When a Si atom occupying a P lattice site (SiP) (site 4 of 4) in Al2InBP4 (space group Pm) (1 of 16 replaced) is calculated with DFT (LDA) (remark: doubtful: it includes the strain energy of another functional's geometry), the substitution energy E_sub is 0.9 eV.
We ran hybrid DFT (HSE06) on a (010)-oriented ordered Mg0.2Hg0.8Se0.2Te0.8 surface (space group Imm2) (slab thickness = 4.6 Å) and found that its VBM depth below vacuum is 5.6 eV.
When a H atom occupying an O lattice site (H_O) (site 2 of 2) in yttrium bismuth vanadium oxide (YBiV2O8) (space group I-4m2) (H doping level: 4.17%) is calculated with vdW-DF2, the total spin moment m_s of the cell is 1 Bohr magnetons and the maximum spin magnetic moment on a single atom is 0.812 Bohr magnetons.
We ran DFT (PBEsol) on a Si atom occupying a Ga lattice site (SiGa) (site 3 of 4) in Al3Ga4P2As5 (space group R3m) (1 of 12 replaced) (remark: doubtful: it relaxed to a cell whose proportions differ from the given one's by over 8%) and found that its substitution energy E_sub is 1.3 eV.
We ran DFT (PBEsol) on lithium barium cadmium silicide (Li2BaCd2Si2) (space group C2/m) and found that its volume per atom is 21 Å^3/atom.
When a (100)-oriented Tl2MgSiTe4 surface (space group I-42m) (slab thickness = 12.5 Å) is calculated with hybrid DFT (HSE06), the computed E_g is 1.4 eV.
When yttrium ruthenium antimonide (YRuSb2) (space group P4/nmm) is calculated with HSE12s, the near-Fermi-level density of states (DOS, window half-width ≈ 0.2 eV) is 0.303 states/eV per atom.
When lithium magnesium cobalt oxide (Li9Mg2CoO3) (space group P-3m1) is calculated with PBEsol+SOC, the total magnetic moment per atom is 0.1 μ_B/atom.
We ran DFT (r2SCAN) on francium scandium silver chloride (Fr2ScAgCl6) (space group Fm-3m) and found that its ΔE_f is -2.1 eV/atom.
We ran DFT (r2SCAN) on ordered Li0.5Na0.5PbBr0.5Cl2.5 (space group P1) and found that its volume per atom is 27 Å^3/atom.
We ran DFT (r2SCAN) on the Zr-Cu-Sn compound ZrCu2Sn (space group P63/mmc) and found that its lattice parameter along the a axis is 4.294 Å and its c-axis lattice parameter is 8.438 Å.
We ran DFT (r2SCAN) on a (11-20)-oriented surface of strontium platinum antimonide (SrPtSb) (space group P-6m2) (slab thickness = 11.3 Å) and found that its γ_surf is 0.9 J/m^2.
We ran mBEEF on the (100) surface of Nb2Pd (space group Fmmm) (7.2 Å film) and found that its workfunction is 3.7 eV.
We ran DFT (PBEsol) on a (110)-oriented surface of calcium rhodium nitride (CaRhN) (space group P4/mmm) (slab thickness = 12.6 Å) and found that its γ_surf is 0.8 J/m^2.
We ran DFT (r2SCAN) on the (100) surface of BaSr3Pd (space group I4mm) (12.1 Å film) and found that its γ_surf is 0.4 J/m^2.
When ordered Ba0.5Sr3.5PbTe5 (space group Amm2) is calculated with DFT (PBEsol), the ΔE_f is -1.5 eV/atom.
When neutral B at an interstitial site (B_i) in titanium indium nitride (Ti2InN) (space group R3m) (28-atom supercell) is calculated with HSE12, the near-Fermi-level density of states (DOS, window half-width ≈ 0.4 eV) is 0.332 states/eV per atom.
We ran rMS-RPBEl on In2MgSiO6 (space group I4/m) and found that its ΔE_f is -1.8 eV/atom.
When a neutral Ta vacancy (site 2 of 2) in Ta3NbCo12 (space group P-6m2) (48-atom cell) is calculated with MS-PBEl, the near-Fermi-level density of states (DOS, window half-width ≈ 0.4 eV) is 0.750 states/eV per atom, the spin polarization ratio near the Fermi energy is -40.15 %, the total spin moment m_s of the cell is 27.29 Bohr magnetons and the maximum spin magnetic moment on a single atom is 1.245 Bohr magnetons.
When a (10-10)-oriented surface of zirconium molybdenum nitride (ZrMoN2) (space group P31m) (slab thickness = 15.1 Å) is calculated with DFT (PBEsol), the γ_surf is 3.2 J/m^2.
We ran DFT (PBEsol) on a (100) surface slab of Mg-Pt-In compound MgPtIn (film thickness ~14 Å) and found that its lattice parameter along the a axis is 3.469 Å, its lattice parameter b is 8.804 Å, its mean NN distance is 2.729 Å and its thickness d from the bottommost to the topmost atom is 12.36 Å.
When the (10-10) surface of AgGa3Al (space group P63mc) (5.1 Å film) is calculated with hybrid DFT (HSE06) (remark: doubtful: it includes the strain energy of another functional's geometry), the γ_surf is 0.6 J/m^2.
When a neutral missing In atom (VIn) in gold indium tin antimonide (AuIn2Sn2Sb) (space group R-3m) (24-atom supercell, referenced to the pure elements) is calculated with hybrid DFT (HSE06) (remark: doubtful: it includes the strain energy of another functional's geometry), the formation energy E_f is 0.4 eV.
We ran DFT (r2SCAN) on a (110)-oriented surface of cesium thallium manganese chloride (Cs2TlMnCl6) (space group Fm-3m) (slab thickness = 14.9 Å) and found that its near-Fermi-level density of states (DOS, window half-width ≈ 0.2 eV) is 0.162 states/eV per atom, its spin polarization ratio near the Fermi energy is 100 % and its maximum spin magnetic moment on a single atom is 4.229 Bohr magnetons.
When a neutral missing Cs atom (VCs) in cesium ytterbium chloride (Cs2YbCl4) (space group I4/mmm) (35-atom supercell) is calculated with DFT (r2SCAN) (remark: 4f levels left out; 4f moments left out), the total spin moment m_s of the cell is 0.999 Bohr magnetons and the maximum spin magnetic moment on a single atom is 0.075 Bohr magnetons.
We ran TM on a (111)-oriented surface of RhO2 (rhodium dioxide) (space group Pa-3) (slab thickness = 8.3 Å) and found that its workfunction is 6.4 eV.
We ran MACE-MPA-0 (machine-learned potential) on a Fe atom occupying a Ni lattice site (FeNi) (11-fold site) in nickel hafnium germanide (Ni6HfGe4) (space group P-6m2) (1 of 18 replaced) and found that its substitution energy E_sub is 0.4 eV.
When a neutral missing Fe atom (VFe) (next to 4 Al and 4 Fe) in Mn-Fe-Al compound MnFe2Al (space group F-43m) (32-atom supercell, referenced to the pure elements) is calculated with DFT (r2SCAN) (remark: doubtful: the cell may not be fully relaxed), the formation energy E_f is 0.3 eV.
When Nb substituting for V in LaVO4 (space group P21/c) (1 in 4) is calculated with DD-r2SCANH, the computed widest DOS gap near the Fermi level E_F is 6.230 eV and the computed energy gap between occupied and unoccupied states is 6.230 eV. In experiments on undoped LaVO4 (monoclinic monazite, P21/c), the band gap is 3.5 eV (powder).
When a Na atom occupying a Sn lattice site (NaSn) in SnSb2Te4 (space group R-3m) (1 of 4 replaced) is calculated with r2SCAN+rVV10, the lattice parameter along the a axis is 4.314 Å, the c-axis lattice parameter is 41.65 Å, the mean dopant-site bond length (CN = 6) is 3.118 Å and the relative change in volume per atom is -1.868 %.
We ran HISS on a neutral Hg vacancy (5-fold site) in Hg2OCl (space group C2/c) (32-atom cell) and found that its computed widest DOS gap near the Fermi level E_F is 2.309 eV and its computed energy gap between occupied and unoccupied states is 2.309 eV.
We ran DFT (r2SCAN) on Cd substituting for Cu in chalcopyrite CuInS2 (space group I-42d) (10% Cd) and found that its lattice parameter along the a axis is 5.568 Å, its c-axis lattice parameter is 11.24 Å, its mean dopant-site bond length (CN = 4) is 2.539 Å and its relative change in volume per atom is 2.705 %.